{"compound": "Fe₂Pt", "system": "film with its surfaces parallel to the (001) planes, roughly 11 Å in thickness, outermost Fe sites occupied by Co", "method": "PBEsol+DMFT", "long-time d-shell moment in the paramagnet (maximum over sites) [Bohr magnetons]": 2.279, "maximum equal-time d-shell moment [Bohr magnetons]": 2.639}
{"compound": "CrSeBr", "system": "substitutional S on the Se site (SSe) in a sheet, 1-in-12 replacement", "method": "r2SCAN meta-GGA", "substitution energy [eV]": -0.35}
{"compound": "Pt₂I₃Br₂Cl", "space_group": "P1", "method": "r2SCAN meta-GGA", "Cl–neighbour distance averaged over the 2 closest atoms [Å]": 2.692}
{"compound": "MgAl₂O₄", "space_group": "I4₁/amd", "method": "r2SCAN meta-GGA", "cell parameter a [Å]": 5.712, "unit-cell parameter c [Å]": 8.077}
{"compound": "Rb2AgBr3", "space_group": "Pnma", "method": "r2SCAN meta-GGA", "calculated widest DOS gap near the Fermi level E_F [eV]": 3.211, "calculated ε(lowest unoccupied) − ε(highest occupied) [eV]": 3.211}
{"compound": "Co₃Ni", "space_group": "Pmmn", "system": "(001) facet, d_slab = 12.8 Å", "method": "r2SCAN meta-GGA", "density of states within about 0.2 eV of the Fermi energy [states/eV per atom]": 0.681, "spin polarisation near the Fermi level [%]": -66.44, "largest local spin magnetic moment μ_spin [Bohr magnetons]": 2.036}
{"compound": "AgGe₂As₃", "space_group": "Cc", "system": "(010) facet, d_slab = 6.1 Å", "method": "MACE-MPA-0 (machine-learned potential)", "E_surf [J/m^2]": 0.42}
{"compound": "Ta₃Sn", "space_group": "Pm-3n", "system": "substitutional Cd on the Ta site (CdTa), 1-in-24 replacement", "method": "PET-MAD-S 1.6 (machine-learned potential)", "substitution energy [eV]": 1.11}
{"compound": "SnGeS₃", "space_group": "P2₁/c", "system": "substitutional Bi on the S site (BiS) (site 2 of 3), 1-in-24 replacement", "experiment": "undoped SnGeS3 (P21/c): band gap = 2.23 eV", "method": "rVV10", "calculated widest DOS gap near the Fermi level E_F [eV]": 0.517, "calculated ε(lowest unoccupied) − ε(highest occupied) [eV]": 0.217}
{"compound": "Fe₈CoRhPt₂", "space_group": "C2/m", "method": "mBEEF", "remark": "doubtful: it includes the strain energy of another functional's geometry", "alloy formation enthalpy from the Cmmm parent compounds Fe₄RhPt and Fe₄CoPt [meV per atom]": -1.055}
{"compound": "stannite Cu2ZnGeSe4", "space_group": "I-42m", "system": "Na substituting for Cu, 1 in 8", "method": "r²SCAN+SOC", "remark": "doubtful: it includes the strain energy of another functional's geometry", "substitution energy [eV]": -1.04}
{"compound": "Ti2AlN", "space_group": "P63/mmc", "system": "Co substituting for Al, 1 in 8", "method": "PET-OMat-S (machine-learned potential)", "substitution energy [eV]": 1.23}
{"compound": "Na3CrO4", "system": "(100) film, about 10 Å thick (on the ordered crystal's own axes)", "method": "DFT (PBEsol)", "work function Φ [eV]": 2.89}
{"compound": "Ba5Ca", "system": "(10-10) film, about 13 Å thick ({11-20} on the underlying hexagonal axes)", "method": "r2SCAN meta-GGA", "remark": "doubtful: the cells may differ in a second way, such as a distortion that only some of them made, so their differences needn't come from the stated change", "work function Φ [eV]": 2.31}
{"compound": "Ti₅Se₄", "space_group": "I4/m", "system": "substitutional Hf on the Ti site (HfTi) (7-fold site), 1-in-15 replacement", "method": "HSE06 hybrid DFT", "density of states within about 0.4 eV of the Fermi energy [states/eV per atom]": 0.534}
{"compound": "Cu₅Si", "space_group": "P-62m", "system": "(10-10) facet, d_slab = 11.4 Å", "method": "r2SCAN meta-GGA", "density of states within about 0.2 eV of the Fermi energy [states/eV per atom]": 0.362}